| crystal | space group | case | theory | remark | atomic volume [Å3/atom] | experiment |
|---|---|---|---|---|---|---|
| VMn2Ge | P4/mmm | +2.4% biaxial strain in the (100) plane | OFR2 | doubtful | 12 | - |
| GePd₂SiTi₂ | P2₁/m | at 8 GPa | PET-OMat-S (machine-learned potential) | - | 15 | - |
| Te₄Ti₃ | R3̄ | (0001) in-plane biaxial strain of -1% | r2SCAN+D3(BJ)-ATM | - | 28 | - |
| ErRbS₂ | R3̄m | at 2 GPa | DFT-r2SCAN | - | 26 | ErRbS2 (R-3m) at ambient pressure: volume 26.67 Å³/atom (293 K, diffraction) |
| N₂Sc₃Y | P6₃/mmc | - | DFT-r2SCAN | - | 17 | - |
| AgAl₄Co₃ | Im3̄m | - | DFT-r2SCAN | doubtful | 13 | - |
| Fe₄Ni₂PdPt | Cmmm | at 5 GPa | DFT-PBEsol | - | 12 | - |
| Ag₂Li | Fd3̄m | - | SevenNet-0 (machine-learned potential) | - | 20 | - |
| CaMoSe₄ | I4₁/a | - | DFT-PBEsol | - | 27 | - |
| Ga₂LaZn₄ | Cmmm | at 10 GPa | PET-OMat-S (machine-learned potential) | - | 17 | - |
| CaFe₃O₄ | R3̄c | - | PBE+U | - | 12 | - |
| Fe₂Mn₃Pd₄ | C2/m | - | DFT-r2SCAN | not the ground state | 15 | - |